Within B1WC, ordered BaS0.25Se0.75 (space group Cmmm) (+2.4% biaxial strain parallel to (100)) is found to have a computed energy band gap of 2.89 eV.
Sc3Zn2Ga (space group P-3m1) (-0.8% biaxial strain parallel to (0001)) was studied in PET-OMat-S (machine-learned potential), where its E_strained − E_unstrained equals 1.464 meV per atom and its average in-plane stress (σxx + σyy)/2 (tensile > 0) equals -1.579 GPa.
Within SCAN0, GeTiO4 (space group Pmc21) is found to have a computed minimum direct energy gap of 5.874 eV.
Within SevenNet-l3i5 (machine-learned potential), Sc3HfAl2C2 (space group P3m1) (remark: without LO-TO splitting) is found to have a highest optical phonon frequency at Γ of 567 cm^-1.
Within r²SCAN-L, Ti3NiPd2Ge3 (space group Amm2) is found to have a V/N of 15.1 Å³/atom.
Within PBEsol, Cu2PbSeTe2 (space group Cmc2_1) is found to have a Debye characteristic temperature from elastic data of 128.0 K.
Within r2SCAN, CoRh2Pd (space group I-4m2) is found to have a V/N of 13.7 Å³/atom.
Sc6TaO12 (space group R-3) was studied in MACE-MPA-0 (machine-learned potential), where its bulk elastic modulus equals 160 GPa.
Within Stillinger-Weber (force field), zinc-blende mercury telluride (ε = +2% along [111], all other strain components zero) (remark: without LO-TO splitting) is found to have a highest optical phonon frequency at Γ of 168 cm^-1. In experiments on HgTe (zinc blende, F-43m), the highest zone-centre phonon is 116 cm⁻¹ (film, 1.5 K, resonant Raman scattering).
Within r²SCAN+rVV10, zinc diphosphide (space group P-3m1) (in the HgP2 lattice) (remark: without LO-TO splitting) is found to have a highest optical phonon frequency at Γ of 529 cm^-1.
Within HSE06, ordered ZnS0.5Se0.5 (space group P-4m2) (under an applied pressure of 4.5 GPa) is found to have a computed minimum direct energy gap of 2.946 eV.
Ru3AuAl4 (space group Pmmm) was studied in TM, where its computed energy band gap equals 0.00 eV.
NbFePtPd (space group I-4m2) was studied in PBEsol, where its elastic stiffness c12 equals 203.8 GPa, its elastic stiffness c13 equals 185.4 GPa, its elastic stiffness c33 equals 303.4 GPa, its elastic stiffness c44 equals 131.0 GPa, its largest on-site spin moment equals 2.124 Bohr magnetons and its Poisson's ratio (Voigt–Reuss–Hill average) equals 0.319.
Within HSE06, MgZn4SeTe4 (space group R3m) is found to have a min. optical phonon freq. at Γ (imag. as negative) of 28.11 cm^-1.
HfZrSe3Te (space group P3m1) (+1% biaxial strain parallel to (0001)) was studied in optPBE-vdW, where its DOS near EF (about ±0.2 eV) equals 0.170 states/eV per atom, its E_strained − E_unstrained equals 1.640 meV per atom and its average in-plane stress (σxx + σyy)/2 (tensile > 0) equals 1.042 GPa.
Within PBEsol, Ga7P3Bi2Sb2 (space group R3m) is found to have a min. optical phonon freq. at Γ (imag. as negative) of 22.88 cm^-1.
TaRuNiCu (space group Pmmm) was studied in r2SCAN, where its DOS near EF (about ±0.2 eV) equals 0.231 states/eV per atom, its ħω_p (directional average) equals 2.885 eV and its orientation-averaged ρλ product equals 32.16 10⁻¹⁶ Ω m².
Be2PN3 (space group Cmc21) was studied in MACE-MPA-0 (machine-learned potential) (remark: without LO-TO splitting), where its highest optical phonon frequency at Γ equals 1004 cm^-1.
Within LDA, ScPd2Zn2 (space group P-3m1) is found to have a V/N of 16.5 Å³/atom.
Within PET-OMAD-S+D3(BJ) (machine-learned potential), Bi2Se2Te (space group Immm) (remark: doubtful: it relaxed to a cell whose proportions differ from the given one's by over 8%) is found to have a formation energy from the elements of -0.20 eV/atom. Experimentally, Bi2Se2Te (R-3m) has a formation enthalpy of -128 kJ/mol.
Within Hartree-Fock, Ga2Al2N3As (space group Cmm2) is found to have a V/N of 13.5 Å³/atom.
InGa3P2Bi2 (space group Pm) was studied in PBEsol+D3(BJ), where its DOS near EF (about ±0.2 eV) equals 0.135 states/eV per atom.
Within LDA, WC-type molybdenum phosphide (-3% biaxial strain parallel to (11-20)) is found to have a DOS near EF (about ±0.2 eV) of 0.397 states/eV per atom, a ⟨vF⟩ of 6.142 10⁵ m/s, an E_strained − E_unstrained of 40.45 meV per atom and an average in-plane stress (σxx + σyy)/2 (tensile > 0) of -15.57 GPa.
HfNbSn2S4Se4 (space group P-1) was studied in SevenNet-l3i5 (machine-learned potential) (remark: doubtful: it includes the strain energy of another functional's geometry), where its formation energy from the elements equals -0.73 eV/atom.
Within ωB97X, K4SiGeSb4 (space group I222) (remark: doubtful: the k-points may have missed a band edge, or a crossing of bands) is found to have a computed minimum direct energy gap of 5.037 eV.
MgV2S5O (space group Cm) was studied in LDA, where its V/N equals 18.2 Å³/atom.
tetragonal lead titanate (+1.5% strain applied along the [110] axis) was studied in DD-RSH-CAM, where its computed energy band gap equals 3.51 eV.
BiInSb2Se6 (space group Imm2) was studied in r2SCAN, where its formation energy from the elements equals -0.14 eV/atom.
Within MACE-MPA-0+D3(BJ) (machine-learned potential), Li4Zn4AsP3 (space group Cm) is found to have a polycrystalline shear wave velocity of 2.911 km/s and a Debye characteristic temperature from elastic data of 392.1 K.
BeCd2ZnSe4 (space group R3m) was studied in PBEsol, where its elastic stiffness c13 equals 40.82 GPa, its elastic stiffness c33 equals 119.0 GPa, its elastic stiffness c44 equals 17.72 GPa, its Poisson's ratio (Voigt–Reuss–Hill average) equals 0.340, its speed of sound (longitudinal, polycrystalline) equals 3.997 km/s and its polycrystalline shear wave velocity equals 1.967 km/s.
Within r2SCAN, MoNi5 (space group P-62m) is found to have a min. optical phonon freq. at Γ (imag. as negative) of 144.9 cm^-1.
Within r2SCAN, BaPtSO6 (space group P312) is found to have an average electron effective mass of 2.19 m0.